Calculated properties

[PET-MAD-S 1.6 (machine-learned potential)] wurtzite gallium nitride, biaxially strained by -1% in the (0001) plane (remark: without LO-TO splitting): highest optical phonon frequency at Γ = 690 cm^-1 [measured: unstrained GaN (P63mc): highest zone-centre phonon 692 cm⁻¹ (300 K, inelastic x-ray scattering)]
[r2SCAN] lithium yttrium telluride (LiYTe₂) (#160) (remark: without LO-TO splitting): highest optical phonon frequency at Γ = 274 cm^-1
[PBE] Al₂NP (#156), pressurized to 15 GPa: (V − V_0)/V_0 = -10.35 %
[r2SCAN+SOC] WC-type NbN (P-6m2): electronic density of states near the Fermi level (within about 0.2 eV) = 0.082 states/eV per atom
[PBE+D3(BJ)] InBPSb (#160): transverse sound velocity v_t of the polycrystalline aggregate = 2.960 km s⁻¹, Θ_D (elastic) = 349.1 K
[PBEsol] AlB4N5 (R3m) (remark: without LO-TO splitting): highest optical phonon frequency at Γ = 1246 cm^-1
[PBE] CaNi2Zn3 (P6/mmm): volume = 15.9 Å3/atom
[SCAN] TiAlO3 (P63/mmc): calculated band gap E_g = 0.00 eV
[PBE+D3(BJ)] copper disulfide (CuS₂) (#58): cell length a = 4.669 Å, lattice constant b = 5.776 Å, unit-cell edge length c = 3.546 Å, density ρ = 4.434 g/cm³, mean distance to the closest neighbouring atom = 2.155 Å, smallest separation between any copper atom and another atom = 2.417 Å [measured: CuS2 (pyrite type, Pa-3): density 4.24 g/cm³]
[PBEsol] ordered Si₀.₅Ge₀.₅ (#8): volume = 21.3 Å3/atom
[PBE0] 2H-tungsten diselenide, biaxially strained by -1% in the (0001) plane: calculated direct band gap = 3.058 eV [measured: WSe2 (P63/mmc): smallest direct gap 1.69 eV (as the energy of the A exciton, extrapolated to 0 K, by reflectance contrast spectroscopy, on a flake 20 nm thick)]
[MACE-MPA-0+D3(BJ) (machine-learned potential)] HfSSe (#164), P3̄m1 configuration, 38% heteroatomic pairs: volume = 22.7 Å3/atom